Calculated properties

When tetragonal CoPd4Zn (P4/mmm) (at p = 3 GPa) is calculated with HSE06, the total magnetic moment per atom is 0.5 μB/atom.
We ran PBEsol on tetragonal Pd5Ag2Sb (I4/mmm) and found that its density of states N(E) averaged over approximately E_F ± 0.2 eV is 0.452 states/eV per atom, its isotropic shear modulus μ (Hill approximation) is 47.12 GPa, its Hill Young's modulus E_H is 129.1 GPa, its second-order elastic constant C11 is 214.6 GPa, its second-order elastic constant C12 is 128.3 GPa and its second-order elastic constant C13 is 152.7 GPa.
We ran HSE06 on polar orthorhombic zirconium dioxide and found that its V/N is 11 Å3/atom. In experiments on it, the volume is 11.28 Å³/atom (diffraction).
When triclinic Sr10N4SeS3 (P1) is calculated with GW (G0W0 from r²SCAN), the theoretical smallest direct gap is 1.494 eV.
We ran r2SCAN on tetragonal KNaPo (P4/nmm) and found that its V/N is 37 Å3/atom.
We ran r²SCAN+SOC on hexagonal Sc3Zn4Si2 (P-62m) and found that its formation energy from the elements is -0.6 eV/atom.
We ran SevenNet-0 (machine-learned potential) on Zn5Ir6Al (Immm) (+2% uniaxial strain along [100]) and found that its E(ε) − E(0) is 2.604 meV/atom and its stress along the uniaxial loading direction (positive for tension) is 3.233 GPa.
When monoclinic Mn5Pt (C2/m) is calculated with PBEsol (remark: doubtful), the density of states N(E) averaged over approximately E_F ± 0.2 eV is 1.007 states/eV per atom, the electron spin polarization in an energy window around E_F is 20.70 %, the isotropic shear modulus μ (Hill approximation) is 122.7 GPa, the Hill Young's modulus E_H is 296.5 GPa, the highest spin magnetic moment among all atomic sites is 2.087 μB and the Poisson's ratio (Hill) is 0.208.
We ran TASK on monoclinic K2CdGeSe3S (Cm) and found that its theoretical energy gap is 3.0 eV.
When TaTi2C (Cmmm) is calculated with LDA, the density of states N(E) averaged over approximately E_F ± 0.2 eV is 0.768 states/eV per atom and the average v_F is 2.592 10⁵ m/s.
We ran HSE06 on trigonal InGa5AsSb5 (P3m1) and found that its theoretical energy gap is 0.6 eV.
We ran LDA on Ba2In6Cd (P-3m1) and found that its density of states N(E) averaged over approximately E_F ± 0.2 eV is 0.521 states/eV per atom.
When orthorhombic Cs2PbTe2 (Ibam) is calculated with GW (G0W0 from r²SCAN), the theoretical smallest direct gap is 2.616 eV.
When Mn2Ni5Si (Pbam) is calculated with vdW-DF2, the density of states N(E) averaged over approximately E_F ± 0.4 eV is 0.678 states/eV per atom, the electron spin polarization in an energy window around E_F is -20.42 % and the highest spin magnetic moment among all atomic sites is 3.305 μB.
When monoclinic Nb16AgAu (C2/m) is calculated with PBEsol, the incompressibility is 185 GPa.
When Bi2TaAsO8 (P2/c) is calculated with PBEsol, the formation energy from the elements is -1.8 eV/atom.